DFT results

[PBEsol] Sc5AlN6 (space group C2/m) (remark: doubtful: the gap is so narrow that the bands may be crossed or inverted): calculated direct band gap = 0.320 eV
[HSE06@PBE] rutile magnesium fluoride(100) surface, 11.6 Å film: calculated energy gap = 8.8 eV; vs measured: bulk MgF2 (P42/mnm): band gap = 12.0 eV
[RPBE] monoclinic S2Se2SnTi (space group P2/m, #10), isolated sheet, 1 layer: vacuum work function = 5.8 eV
[HSE06@PBE] M'-yttrium tantalate(010) surface (space group P2/c, #13), 16.3 Å film: calculated direct band gap = 6.177 eV; vs measured: bulk YTaO4 (C2/c): optical gap = 5.0 eV (single crystal, absorption edge from Tauc plots of polarized transmittance)
[PBEsol] orthorhombic Ge3Ta5 (space group Fmmm, #69), In_Ge center (9-fold site), 1 in 12: N(E) within ~0.4 eV of E_F = 0.358 states/eV per atom
[PBE+D3(BJ)] tetragonal CuO2Sn (space group P4mm, #99), isolated sheet, 2 layers (remark: doubtful): N(E) within ~0.2 eV of E_F = 0.319 states/eV per atom
[PBE] 4H-zinc sulphide, Cl_S center (site 2 of 2), under +2.4% of biaxial strain in the (0001) plane, 25% Cl (remark: doubtful): total magnetization of the cell = 0.221 μ_B, maximum atom-resolved spin moment = 0.069 μ_B
[PBEsol] trigonal AsIn3Sb2(10-10) surface (space group P-3m1, #164), 14.2 Å film: vacuum work function = 4.5 eV
[r2SCAN] hcp Ru (space group P63/mmc), neutral Ru vacancy, 36-atom cell: N(E) within ~0.4 eV of E_F = 0.846 states/eV per atom
[LDA] molybdenum(VI) oxide-II, isolated sheet, 2 layers: ionization energy = 8.8 eV; vs measured: MoO3 (Pnma): ionisation energy = 9.5 eV
[PBE+D3] GaAlO3 (space group R3m), sheet, 1 layer (remark: doubtful): electron affinity (EA) = 6.9 eV
[MACE-MPA-0 (machine-learned potential)] orthorhombic ordered Mg0.5Zn0.5O(010) surface (space group Pmc21, #26), 11.4 Å film: E_surf = 0.9 J m-2
[HSE06@PBE] ZrO2 (space group Pca21), (100) surface, 10.5 Å film: electron affinity (EA) = 3.1 eV; vs measured: ZrO2 (phase not stated): electron affinity = 2.07 eV
[rVV10] monoclinic ordered MoS0.75Te1.25 (space group Cm, #8), V_Te× center (site 3 of 5), 24-atom cell, from the pure elements: formation energy = 2.6 eV
[PBE+D4] orthorhombic LiN3Na2O6(010) surface (space group Imm2, #44), 10.3 Å film: ionization energy = 5.2 eV
[PBEsol] titania, film with its surfaces parallel to the (001) planes, about 9 Å thick, with S for the outermost O: ionization energy = 7.2 eV
[r2SCAN] monoclinic Al6Co2RhRu3(100) surface (space group P2/m, #10), 12.4 Å film: calculated energy gap = 0.0 eV
[rev-vdW-DF2] orthorhombic ordered Sn0.5Ge0.5Se (space group Pmc21, #26): cell parameter a = 4.024 Å, cell parameter along the b axis = 4.466 Å, length of lattice vector c = 11.32 Å, mass per unit volume = 5.702 g/cm³, mean nearest-neighbor separation = 2.634 Å, average interlayer spacing = 5.660 Å
[PBEsol] rhombohedral ordered Cs0.5K0.5H (space group R-3m, #166), Sr_Cs center, 1 in 7: cell parameter a = 4.169 Å, length of lattice vector c = 20.40 Å, average of the 6 shortest interatomic distances from the doping site = 2.529 Å, change in cell volume per atom = -2.032 %
[PBE] tetragonal As4GeSiZn2 (space group I-4, #82), Fe_Ge center, 1 in 4: calculated E_LUMO − E_HOMO = 0.000 eV
[rev-vdW-DF2] orthorhombic titanium(III) oxychloride (space group Pmmn, #59), isolated sheet, 2 layers (remark: doubtful): vacuum work function = 5.4 eV
[r2SCAN] GeSiO4 (space group P-421m), (100) surface, 4.4 Å film (remark: doubtful: it includes the strain energy of another functional's geometry): E_surf = 0.5 J m-2
[LDA] hexagonal Au2IrPt(11-20) surface (space group P-6m2, #187), 5.5 Å film: mean nearest-neighbor separation = 2.552 Å, separation of the film's two opposite outermost atomic planes = 4.106 Å, min. internuclear distance = 2.407 Å
[revPBE] Ta2O5 (space group Cmmm), (010) surface, 13.1 Å film: electron affinity (EA) = 4.4 eV; vs measured: Ta2O5 (phase not stated): electron affinity = 3.2 eV
[r2SCAN] TaNb3Ru4, (010) film, about 12 Å thick (on the ordered crystal's own axes), with W for the outermost Nb: N(E) within ~0.2 eV of E_F = 0.783 states/eV per atom
[r2SCAN] orthorhombic molybdenum diphosphide (space group Cmc21, #36): V/N = 15 Å3/atom
[SevenNet-0 (machine-learned potential)] orthorhombic copper disulfide(100) surface (space group Pnnm, #58), 9.4 Å film: E_surf = 0.3 J m-2
[PBE] HfTiCu2Si4 (space group P4mm) (remark: doubtful): N(E) within ~0.4 eV of E_F = 0.372 states/eV per atom
[PBEsol] rhombohedral ordered Ga0.5Al0.5 (space group R-3m, #166): cell parameter a = 2.884 Å, mass per unit volume = 4.804 g/cm³, average distance from Ga to its 12 nearest neighbors = 2.870 Å
[EAM (force field)] NiAgCu2 (space group P21/m), (010) surface, 7.9 Å film: E_surf = 1.4 J m-2
[r²SCAN+SOC] orthorhombic ordered W0.5Mo0.5 (space group Pmm2, #25), Zr_W center (site 3 of 4), 1 in 16: N(E) within ~0.4 eV of E_F = 0.453 states/eV per atom
[vdW-DF-cx] monoclinic Hf2S6Zr (space group C2/m, #12): directional harmonic mean hole mass ⟨1/m_h*⟩⁻¹ = 0.624 mₑ